{"formula": "Sc₂Ti₂Cu₈In₃Ga", "sg": "I4/mmm", "xc": "PBEsol", "volume per atom [Å³/atom]": 15.4}
{"formula": "Ag₂CrBr₆", "sg": "R-3", "xc": "optB88-vdW", "volume per atom [Å³/atom]": 26.6}
{"formula": "IrNiAg₅", "sg": "Cm", "xc": "HISS", "volume per atom [Å³/atom]": 15.9}
{"formula": "Ti₄AuIn₃", "sg": "P4/mmm", "xc": "PET-OMAD-S (machine-learned potential)", "volume per atom [Å³/atom]": 17.9}
{"formula": "Sr₄CdInSn₂", "sg": "Pmm2", "xc": "PET-OMAD-S (machine-learned potential)", "volume per atom [Å³/atom]": 33.9}
{"formula": "MnGa2O4", "sg": "C2/m", "xc": "HSE06", "remark": "not the ground state", "volume per atom [Å³/atom]": 10.8}
{"formula": "Fe2Pd6Cu", "sg": "Fmmm", "xc": "PET-OMat-S (machine-learned potential)", "volume per atom [Å³/atom]": 14.4}
{"formula": "Fe2Ga", "sg": "P21/m", "xc": "r²SCAN", "volume per atom [Å³/atom]": 12.5}
{"formula": "Ru₈Si₉Ge₃", "sg": "C2", "xc": "PET-MAD-S 1.6 (machine-learned potential)", "volume per atom [Å³/atom]": 14.2}
{"formula": "Mn", "sg": "P6₃/mmc", "xc": "MACE-MPA-0 (machine-learned potential)", "volume per atom [Å³/atom]": 11.1, "measured": "Mn (I-43m): volume 12.20 Å³/atom (diffraction)"}
{"formula": "Zr₄TiZn", "sg": "P4/mmm", "xc": "PBEsol", "volume per atom [Å³/atom]": 19.9}
{"formula": "Ga2B2As3Sb", "sg": "P1", "xc": "MACE-MPA-0 (machine-learned potential)", "volume per atom [Å³/atom]": 19.5}
{"formula": "SrSiF", "sg": "C2/m", "xc": "PET-MAD-S 1.6+D3(BJ) (machine-learned potential)", "volume per atom [Å³/atom]": 19.7}
{"formula": "MgHg₂Zn₂Se₅", "sg": "I-4m2", "xc": "MACE-MPA-0 (machine-learned potential)", "volume per atom [Å³/atom]": 27.2}
{"formula": "CsCaHCl₂", "sg": "P4/mmm", "xc": "HISS", "volume per atom [Å³/atom]": 27.4}
{"formula": "Ba₂Ga₆SiGe", "sg": "Amm2", "xc": "PET-OMat-S (machine-learned potential)", "volume per atom [Å³/atom]": 23.1}